Compound, Space group, Method, Enthalpy of formation [eV per atom], observed
HoPtSn, "P-62m, no. 189", PBE, -1.1, -
RbLa(CO3)2, "Pmc21, no. 26", PBE, -2.1, -
"chromium(II,III) fluoride (Cr2F5)", "C2/m, no. 12", r2SCAN+U, -2.9, -
trirutile LiTaWO6, -, r2SCAN, -2.7, -
Ni3O3(OH), "Imma, no. 74", r2SCAN+U, -1.1, -
YCo3Pt2, P6/mmm, r2SCAN, -0.4, -
Sr2NiTaO6, "I4/m, no. 87", r2SCAN+U, -2.8, -
tetragonal Ba2EuCu3O6, -, r2SCAN, -2.0, -
Ba2CaPoO6, "C2/m, no. 12", r2SCANh, -2.4, -
Li5C3S2, "P-3m1, no. 164", PBE, -0.7, -
Sc2TiRh5B2, "P4/mbm, no. 127", r2SCAN, -0.9, -
Sr3Fe4O8Cl2, "C2/m, no. 12", r2SCAN, -2.2, -
NaAgBr2, "R-3m, no. 166", r2SCAN, -1.1, -
UTa4C2N3, "R-3m, no. 166", r2SCAN, -1.0, -
MgBeH4, "C2221, no. 20", HSE06, -0.1, -
Mn2O3, Fdd2, r2SCAN+U, -1.9, "Mn2O3 (cubic, Ia-3): formation enthalpy = -959 kJ/mol"
Ti3Mn3BP2, "P-62m, no. 189", r2SCAN, -0.9, -
Be2NbN3, "P6122, no. 178", r2SCAN, -1.1, -
CsCo2As2, "I4/mmm, no. 139", r2SCAN+rVV10, -0.4, -
MnFeTaO6, "P-421m, no. 113", r2SCAN, -2.3, -
LiSbS2, "R-3m, no. 166", rev-vdW-DF2, -0.7, -
N2S4O4, "P1, no. 1", PBE+D3, -0.3, -
mercuric sulfate (HgSO4), "Pmn21, no. 31", r2SCANh, -1.1, "formation enthalpy = -707.4 kJ/mol (powder, standard thermochemical table)"
PdSnF6, "R-3, no. 148", PBE, -1.9, -